Calculated properties

With r²SCAN+U fit to orders, we obtain for FeScO3 (space group R3m) (transition: Néel) a Curie-Weiss temperature by the fit to orders of -1258 K. With r²SCAN+U fit to orders, we obtain for KCrO2 (space group R-3m) (transition: Néel) a Curie-Weiss temperature by the fit to orders of -19 K. Experiment gives KCrO2 (R-3m) a Curie-Weiss temperature of -220 K (from the magnetic susceptibility). Calculations on BaFe2(AsO4)2 (space group P1) (transition: Néel) with r²SCAN+U fit to orders yield a Curie-Weiss temperature by the fit to orders of 64 K, a magnon bandwidth by the fit to orders of 24 meV and a magnon speed by the fit to orders of 1.8 km/s. Calculations on LiMnRhO4 (space group Imma) (transition: Néel) with r²SCAN fit to orders yield a Curie-Weiss temperature by the fit to orders of -5 K. Experimentally, LiMnRhO4 (spinel, Fd-3m) has a Curie-Weiss temperature of -20 K. Calculations on LiV2F6 (space group P-31c) (transition: Curie) with r²SCAN+U fit to orders yield a Curie-Weiss temperature by the fit to orders of 150 K, a magnon bandwidth by the fit to orders of 81 meV and a spin-wave stiffness by the fit to orders of 58 meV Å². Calculations on LiMnSbO4 (space group P4/nmm) (transition: Néel) with r²SCAN+U fit to orders yield a Curie-Weiss temperature by the fit to orders of -713 K, a magnon bandwidth by the fit to orders of 35 meV and a magnon speed by the fit to orders of 8.8 km/s. With r²SCAN+U fit to orders, we obtain for orthorhombic LaFeO3 (transition: Néel) a Curie-Weiss temperature by the fit to orders of -1019 K, a magnon bandwidth by the fit to orders of 91 meV and a magnon speed by the fit to orders of 31.1 km/s. Measurements on LaFeO3 (Pnma) find a Curie-Weiss temperature of -2000 K (very approximate, Curie-Weiss law poorly obeyed). Calculations on NiFeO(PO4) (space group C2/c) (transition: Néel) with r²SCAN+U fit to orders yield a Curie-Weiss temperature by the fit to orders of -313 K, a magnon bandwidth by the fit to orders of 52 meV and a magnon speed by the fit to orders of 17.5 km/s. With r²SCAN fit to orders, we obtain for LiEuF3 (space group P63/m) (transition: Curie) a Curie-Weiss temperature by the fit to orders of 22 K, a magnon bandwidth by the fit to orders of 2 meV and a spin-wave stiffness by the fit to orders of 5 meV Å². Calculations on WBI2Cl4 (space group Pmma) (transition: Néel) with r²SCAN+U+rVV10 fit to orders yield a Curie-Weiss temperature by the fit to orders of -924 K, a magnon bandwidth by the fit to orders of 135 meV and a magnon speed by the fit to orders of 66.7 km/s. With r²SCAN+U fit to orders, we obtain for KNiCoF6 (space group Cccm) (transition: Néel) a Curie-Weiss temperature by the fit to orders of -549 K, a magnon bandwidth by the fit to orders of 109 meV and a magnon speed by the fit to orders of 29.4 km/s. Calculations on perovskite RbMnF3 (space group Pm-3m) (transition: Néel) with r²SCAN+U fit to orders yield a Curie-Weiss temperature by the fit to orders of -116 K, a magnon bandwidth by the fit to orders of 11 meV and a magnon speed by the fit to orders of 4.1 km/s. Experiment gives it a Curie-Weiss temperature of -119 K (cubic perovskite). With r²SCAN+U fit to orders, we obtain for Ac2NiMnO6 (space group R-3) (transition: Curie) a Curie-Weiss temperature by the fit to orders of 438 K, a magnon bandwidth by the fit to orders of 245 meV and a spin-wave stiffness by the fit to orders of 191 meV Å². With r²SCAN+U+rVV10 fit to orders, we obtain for Tl3CrCl5 (space group C2/c) (transition: Néel) a Curie-Weiss temperature by the fit to orders of -21 K, a magnon bandwidth by the fit to orders of 3 meV and a magnon speed by the fit to orders of 1.5 km/s. With r²SCAN+U fit to orders, we obtain for Cr2OF3 (space group C2/c) (transition: Curie) a Curie-Weiss temperature by the fit to orders of -59 K. With r²SCAN+U fit to orders, we obtain for TiVF6 (space group P312) (transition: Curie) a Curie-Weiss temperature by the fit to orders of 112 K, a magnon bandwidth by the fit to orders of 26 meV and a spin-wave stiffness by the fit to orders of 111 meV Å². With r²SCAN+U fit to orders, we obtain for K2ScCrO4 (space group R-3m) (transition: Curie) a Curie-Weiss temperature by the fit to orders of 68 K and a magnon bandwidth by the fit to orders of 18 meV. Calculations on Li2Fe4O7 (space group P21) (transition: Néel) with r²SCAN+U fit to orders yield a Curie-Weiss temperature by the fit to orders of -1357 K. With r²SCAN+U fit to orders, we obtain for MoF3 (space group Pm-3m) (transition: Néel) a Curie-Weiss temperature by the fit to orders of -362 K, a magnon bandwidth by the fit to orders of 61 meV and a magnon speed by the fit to orders of 21.8 km/s. With r²SCAN fit to orders, we obtain for Sr2Ni2O3F2 (space group Fmmm) (transition: Néel) a Curie-Weiss temperature by the fit to orders of -893 K, a magnon bandwidth by the fit to orders of 287 meV and a magnon speed by the fit to orders of 97.7 km/s. Calculations on MnO2 (space group Pnnm) (transition: Néel) with r²SCAN+U fit to orders yield a Curie-Weiss temperature by the fit to orders of 27 K, a magnon bandwidth by the fit to orders of 40 meV and a magnon speed by the fit to orders of 4.0 km/s. In the lab, MnO2 (phase not stated) shows a Curie-Weiss temperature of -480 K. Calculations on CsTiF4 (space group Pmna) (transition: Néel) with r²SCAN+U fit to orders yield a Curie-Weiss temperature by the fit to orders of -73 K, a magnon bandwidth by the fit to orders of 37 meV and a magnon speed by the fit to orders of 16.0 km/s. With r²SCAN+U fit to orders, we obtain for Mn2HF3 (space group P-421m) (transition: Néel) a Curie-Weiss temperature by the fit to orders of -185 K. Calculations on Be2MnI6 (space group Ibam) (transition: Néel) with r²SCAN+U+rVV10 fit to orders yield a Curie-Weiss temperature by the fit to orders of -438 K, a magnon bandwidth by the fit to orders of 45 meV and a magnon speed by the fit to orders of 21.3 km/s. With r²SCAN+U+rVV10 fit to orders, we obtain for K3Fe2Cl9 (space group C2) (transition: Néel) a Curie-Weiss temperature by the fit to orders of -317 K, a magnon bandwidth by the fit to orders of 22 meV and a magnon speed by the fit to orders of 9.4 km/s. With r²SCAN+U fit to orders, we obtain for RbCrO2 (space group R-3m) a Curie-Weiss temperature by the fit to orders of 50 K. Calculations on Na3NiO3 (space group Cmc21) (transition: Néel) with r²SCAN fit to orders yield a Curie-Weiss temperature by the fit to orders of -442 K, a magnon bandwidth by the fit to orders of 85 meV and a magnon speed by the fit to orders of 36.6 km/s. Calculations on MnO (space group Pa-3) (transition: Néel) with r²SCAN+U fit to orders yield a Curie-Weiss temperature by the fit to orders of -1004 K, a magnon bandwidth by the fit to orders of 72 meV and a magnon speed by the fit to orders of 21.3 km/s. In experiments on MnO (fcc, Fm-3m), the Curie-Weiss temperature is -610 K. With r²SCAN+U fit to orders, we obtain for Ba2Mn2O5 (space group I4/mmm) (transition: Néel) a Curie-Weiss temperature by the fit to orders of 63 K, a magnon bandwidth by the fit to orders of 77 meV and a magnon speed by the fit to orders of 17.6 km/s. Calculations on KCrF3 (space group I4/mcm) with r²SCAN+U fit to orders yield a Curie-Weiss temperature by the fit to orders of 133 K and a mean-field Néel temperature by the fit to orders of 156 K. In the lab, it shows a Curie-Weiss temperature of 2.7 K (magnetic susceptibility). Calculations on Sr2FeSbO6 (space group I4/m) (transition: Néel) with r²SCAN+U fit to orders yield a Curie-Weiss temperature by the fit to orders of -252 K, a magnon bandwidth by the fit to orders of 18 meV and a magnon speed by the fit to orders of 10.8 km/s. Calculations on Ni2O(SO4) (space group I41/amd) (transition: Néel) with r²SCAN+U fit to orders yield a Curie-Weiss temperature by the fit to orders of 6 K.